compound; symmetry; system; theory; remark; result; measured
disodium metasilicate; Cmc21, orthorhombic; -; GGA-PBEsol; -; "cell parameter a 10.55 Å; length of lattice vector b 6.097 Å; c 4.819 Å"; a = 10.43, b = 6.02, c = 4.81 Å (diffraction, on the paper's own axes)
Al2SbAs; P4mm, tetragonal; -; PBE+D3(BJ); -; "cell parameter a 4.115 Å; c 5.474 Å; crystal density 4.489 g/cm³; mean nearest-neighbour distance 2.613 Å; mean interlayer spacing ⟨d⟩ 5.474 Å"; -
NbWSe2Te2; P-6m2; Ta substituting for W, 11.1% Ta; rev-vdW-DF2; -; "cell parameter a 3.502 Å; c 13.29 Å; average distance from the dopant site to its 6 nearest neighbors 2.767 Å; per-atom volume change ΔV/V0 0.216 %"; -
Ga4Sb3P; P-43m; -; r²SCAN; -; cell parameter a 5.963 Å; -
Th4AsP3; Im-3m; Si substituting for As, 1 in 4; r²SCAN; -; "cell parameter a 7.161 Å; average distance from the dopant site to its 8 nearest neighbors 3.072 Å; per-atom volume change ΔV/V0 -0.042 %"; -
Cd2Mn3Te5; Cm; Sb substituting for Te (site 4 of 5), 1 in 15; GGA-PBEsol; not the ground state; "cell parameter a 7.781 Å; length of lattice vector b 4.496 Å; c 18.25 Å; average distance from the dopant site to its 4 nearest neighbors 2.679 Å; per-atom volume change ΔV/V0 -0.974 %"; -
indium mononitride; -; zinc replacing indium, 1/18 substitution; GGA-PBE; -; "cell parameter a 3.566 Å; c 5.771 Å; average distance from the dopant site to its 4 nearest neighbors 2.088 Å; per-atom volume change ΔV/V0 -1.242 %"; -
TiPtSe2Te2; P-3m1, trigonal; rhodium replacing platinum, 1/4 substitution; r2SCAN+D3(BJ); -; "cell parameter a 3.774 Å; c 11.68 Å; average distance from the dopant site to its 6 nearest neighbors 2.621 Å; per-atom volume change ΔV/V0 -0.616 %"; -
Sr3As2O8; R-3m, rhombohedral; -; r²SCAN; -; "cell parameter a 5.589 Å; c 20.07 Å"; -
Cu2CdSnO4; C2/m, monoclinic; -; GGA-PBEsol; -; "cell parameter a 11.75 Å; length of lattice vector b 3.253 Å; c 5.906 Å; crystal density 6.318 g/cm³; mean nearest-neighbour distance 1.910 Å; β (conventional cell) 100.5 degrees"; -
ZrSeF2; P4/mmm, tetragonal; -; GGA-PBE; -; "cell parameter a 4.206 Å; c 5.144 Å"; -
TaTi3Si3Ge; Pmm2, orthorhombic; niobium replacing titanium (site 1 of 3), 1/12 substitution; r²SCAN; -; "cell parameter a 3.583 Å; length of lattice vector b 4.527 Å; c 7.515 Å; average distance from the dopant site to its 12 nearest neighbors 2.845 Å; per-atom volume change ΔV/V0 0.607 %"; -
TaNb3N4; Fmm2, orthorhombic; -; GGA-PBEsol; -; "cell parameter a 5.719 Å; length of lattice vector b 5.863 Å; c 10.15 Å"; -
Cs2HgS2; P21/c, monoclinic; silver replacing mercury, 1/6 substitution; GGA-PBEsol; -; "cell parameter a 4.453 Å; length of lattice vector b 10.16 Å; c 7.941 Å; average distance from the dopant site to its 2 nearest neighbors 2.274 Å; per-atom volume change ΔV/V0 -0.667 %"; -
InGa2P3; Imm2, orthorhombic; silicon replacing phosphorus (next to 2 Ga and 2 In), ε_biaxial = -1%, strain plane (001) in the ordered-cell basis, Si doping level 16.7%; GGA-PBEsol; -; "cell parameter a 3.897 Å; length of lattice vector b 11.71 Å; c 5.746 Å; average distance from the dopant site to its 4 nearest neighbors 2.466 Å; per-atom volume change ΔV/V0 1.726 %"; -
lanthanum sesquioxide; C2/m, monoclinic; barium replacing lanthanum, 16.7% Ba doping, -4.5% biaxial strain in the (11-20) plane; GGA-PBEsol; -; "cell parameter a 6.459 Å; length of lattice vector b 4.277 Å; c 5.764 Å; average distance from the dopant site to its 7 nearest neighbors 2.678 Å; per-atom volume change ΔV/V0 4.304 %"; -
ZrSnGeSiO8; Pm; -; r²SCAN; -; "cell parameter a 4.525 Å; length of lattice vector b 3.025 Å; c 9.212 Å; β (conventional cell) 90.58 degrees"; -
In3GaP4; Amm2; Se substituting for P (next to 2 Ga and 2 In), 6.25% Se; r²SCAN; -; "cell parameter a 4.134 Å; length of lattice vector b 8.222 Å; c 11.66 Å; average distance from the dopant site to its 4 nearest neighbors 2.687 Å; per-atom volume change ΔV/V0 1.799 %"; -
Sn2S3Se; P3m1, trigonal; iodine replacing sulfur (site 2 of 6), 16.7% I substitution; r2SCAN+D3(BJ); -; "cell parameter a 3.759 Å; c 24.78 Å; average distance from the dopant site to its 3 nearest neighbors 3.090 Å; per-atom volume change ΔV/V0 6.362 %"; -
Si4C3Ge; Amm2, orthorhombic; -; r²SCAN; -; "cell parameter a 3.198 Å; length of lattice vector b 6.667 Å; c 9.454 Å"; -
MoCoSi; F-43m, cubic; -; GGA-PBEsol; -; cell parameter a 5.490 Å; -
Ta6NbRu5Cu2; Pm; Au substituting for Ru (site 3 of 5), 1 in 10; GGA-PBEsol; -; "cell parameter a 6.802 Å; length of lattice vector b 3.007 Å; c 10.92 Å; average distance from the dopant site to its 13 nearest neighbors 2.880 Å; per-atom volume change ΔV/V0 0.636 %"; -
layered hexagonal aluminium nitride; -; gallium replacing aluminum, 1/16 substitution; GGA-PBEsol; -; "cell parameter a 3.302 Å; c 4.173 Å; average distance from the dopant site to its 5 nearest neighbors 2.018 Å; per-atom volume change ΔV/V0 0.863 %"; -
ScInN2; R-3m, rhombohedral; -; GGA-PBEsol; -; "cell parameter a 3.246 Å; c 15.53 Å; crystal density 6.600 g/cm³; mean nearest-neighbour distance 2.259 Å; closest atom–atom distance 2.240 Å"; -
In2NP; R3m, rhombohedral; sulfur replacing nitrogen, 1/7 substitution; r²SCAN; -; "cell parameter a 3.915 Å; c 19.19 Å; average distance from the dopant site to its 4 nearest neighbors 2.672 Å; per-atom volume change ΔV/V0 4.045 %"; -
MgHgSeTe; P3m1, trigonal; aluminum replacing magnesium, 25% Al substitution; r²SCAN; -; "cell parameter a 4.511 Å; c 7.171 Å; average distance from the dopant site to its 4 nearest neighbors 2.606 Å; per-atom volume change ΔV/V0 0.672 %"; -
Co2InSb; P21, monoclinic; -; GGA-PBEsol; -; "cell parameter a 4.936 Å; length of lattice vector b 4.923 Å; c 4.982 Å; crystal density 9.737 g/cm³; mean nearest-neighbour distance 2.524 Å; β (conventional cell) 93.22 degrees"; -
Ag2InAlSe4; I-4, tetragonal; -; GGA-PBEsol; -; "cell parameter a 5.986 Å; c 11.46 Å; crystal density 5.448 g/cm³; mean nearest-neighbour distance 2.483 Å; closest atom–atom distance 2.408 Å"; -
SnSi4Ge5; I-4, tetragonal; -; LDA; -; "cell parameter a 8.865 Å; c 5.614 Å"; -
clinocervantite (antimony dioxide); -; -; GGA-PBEsol; -; "cell parameter a 12.07 Å; length of lattice vector b 4.870 Å; c 5.407 Å"; a = 12.057, b = 4.835, c = 5.384 Å (single crystal, single-crystal X-ray diffraction, on the paper's own axes)
B2 caesium hydride; -; -; GGA-PBE; -; "cell parameter a 3.850 Å; crystal density 3.897 g/cm³; mean nearest-neighbour distance 3.334 Å; closest atom–atom distance 3.334 Å"; "a = 3.82 Å (powder, 100 K); CsH (Fm-3m): density = 3410 kg/m³ (298 K)"
WTiGe2; Pmm2, orthorhombic; gallium replacing germanium (next to 6 Ge, 2 Ti and 4 W), 6.25% Ga substitution; r²SCAN; -; "cell parameter a 3.117 Å; length of lattice vector b 4.097 Å; c 4.903 Å; average distance from the dopant site to its 12 nearest neighbors 2.819 Å; per-atom volume change ΔV/V0 -0.060 %"; -